{"compound": "tetragonal Ta4WRu", "space_group": "P4/mmm", "method": "rev-vdW-DF2", "calculated band gap [eV]": 0.0}
{"compound": "monoclinic LaLuY2O6", "space_group": "Pm", "method": "PBEsol", "static dielectric constant κ": 21}
{"compound": "Ba3MoO6", "space_group": "C2/m", "system": "+1% biaxial strain in the (010) plane", "method": "HSE06", "calculated band gap [eV]": 3.3}
{"compound": "B2 MnRh", "system": "(110)-plane biaxial strain: +1.6%", "method": "PBEsol+SOC", "magnetization M [μB per atom]": 2.0}
{"compound": "monoclinic W5Ti3", "space_group": "Pm", "method": "EAM (force field)", "mean atomic volume [Å³ per atom]": 17}
{"compound": "wurtzite ZnSe", "space_group": "P63mc", "system": "+1% uniaxial strain along [11-20], other dimensions held", "experimental value": "unstrained ZnSe (wurtzite, P63mc): band gap 2.83 eV (300 K, direct)", "method": "PBEsol+U", "calculated min. direct gap [eV]": 1.336}
{"compound": "trigonal La3ScS6", "space_group": "P3m1", "method": "PBEsol", "remark": "doubtful", "average electron effective mass [m_0]": 0.83}
{"compound": "L12 TiIr3", "system": "biaxially strained by +2% in the (111) plane, cell otherwise fixed", "method": "optB88-vdW", "calculated band gap [eV]": 0.0}
{"compound": "tetragonal KBr", "space_group": "P4_2/mnm", "experimental value": "KBr (Fm-3m): band gap 7.3 eV (threshold of recombination-luminescence excitation)", "method": "HSE06", "calculated band gap [eV]": 5.4}
{"compound": "CaHf2Ir2", "space_group": "I4/mmm", "method": "optB88-vdW", "formation energy from the elements [eV/atom]": -0.9}
{"compound": "tetragonal LiYTe2", "space_group": "I4_1/amd", "method": "r2SCAN", "mh* (harmonic average over directions) [m_0]": 0.349}
{"compound": "tetragonal Hf3ZrSn2", "space_group": "P-4m2", "method": "HSE06", "N(E) within ~0.2 eV of EF [states/eV per atom]": 0.561}